Calculated properties

With r2SCAN, we obtain for hexagonal La3RhIrPdSn3 (P-6) an E_form of -0.96 eV per atom. Calculations on Na2NpSnSe4 (P2/m) with r2SCAN+rVV10 yield an E_form of -1.27 eV per atom. Calculations on monoclinic cesium sulfamate (CsNH2SO3) (P21/c) with r2SCAN yield an E_form of -1.25 eV per atom. With r2SCAN, we obtain for tetragonal SrPd2GaSn (P4/nmm) an E_form of -0.74 eV per atom. Calculations on CsRbAt2O6 (Pm) with r2SCAN yield an E_form of -0.97 eV per atom. Calculations on triclinic C6H12BO4N2Br (P1) with r2SCAN+rVV10 yield an E_form of -0.61 eV per atom. With r2SCAN, we obtain for tetragonal La4ScMg3 (P4/mmm) an E_form of -0.06 eV per atom. With r2SCAN+rVV10, we obtain for Rb2TaSBr5 (I4mm) an E_form of -1.52 eV per atom. With r2SCAN, we obtain for ZrPd4Zn2Ga (P4/mmm) an E_form of -0.61 eV per atom. Calculations on ScPd3Sn2 (Cmmm) with r2SCAN yield an E_form of -0.64 eV per atom. With r2SCAN+U, we obtain for trigonal RbNaNpF6 (P-31c) an E_form of -3.54 eV per atom. With r2SCAN+rVV10, we obtain for monoclinic C7H16N8O4S2 (C2) an E_form of -0.43 eV per atom. With r2SCAN, we obtain for orthorhombic Hf2Rh3Ir3 (Pmmm) an E_form of -0.82 eV per atom. With r2SCAN, we obtain for FrHF3 (P21/c) an E_form of -1.90 eV per atom. With r2SCAN+rVV10, we obtain for monoclinic NaBa2CeS4 (P2/m) an E_form of -2.20 eV per atom. Calculations on C15 CaPd2 with r2SCAN yield an E_form of -0.72 eV per atom. Calculations on trigonal K2OsCdH6 (P-3m1) with r2SCAN yield an E_form of -0.26 eV per atom. Calculations on Hf2MnGe2 (C2/m) with r2SCAN yield an E_form of -0.59 eV per atom. With r2SCAN+U, we obtain for PuOCl (P4/nmm) an E_form of -3.19 eV per atom. In experiments on it, the formation enthalpy is -930.9 kJ/mol (298.15 K, NEA critical review). Calculations on C3H6O2 (Pnma) with r2SCAN+rVV10 yield an E_form of -0.46 eV per atom. With r2SCAN, we obtain for tetragonal LaPt2AuSi (P4/nmm) an E_form of -1.06 eV per atom. With r2SCAN+rVV10, we obtain for RbTlB2Cl8 (P-3) an E_form of -1.40 eV per atom. With r2SCAN+rVV10, we obtain for trigonal KErSnI6 (P312) an E_form of -1.25 eV per atom. With r2SCAN+rVV10, we obtain for La2MnSnSe5 (Cmc21) an E_form of -1.58 eV per atom.